First-principles data

formula, space group, case, experiment, theory, volume [Å³ per atom]
simple cubic Ge, Pm-3m, -, "Ge (Fd-3m): volume = 22.63 Å³/atom (298 K, diffraction)", DFT (LDA), 19
WMoC, P3m1, -4.5% uniaxial strain along [1-100], -, PET-OMat-S (machine-learned potential), 12
GeSiO4, I4_1md, +0.5% uniaxial strain along [110], -, rigid-ion Morse (force field), 9
TaSiC2, P6_3mc, -, -, SevenNet-l3i5 (machine-learned potential), 12
V3Ta2CN4, P3m1, -1.2% biaxial strain in the (10-10) plane, -, PET-OMat-S (machine-learned potential), 10
AlGa2As3, Imm2, -0.8% uniaxial strain along [010], -, SevenNet-0 (machine-learned potential), 24
NiCoMo, P3m1, -, -, EAM (force field), 13
Sn5Ge3, Cm, Cm order with 62% unlike pairs, -, MACE-MPA-0 (machine-learned potential), 31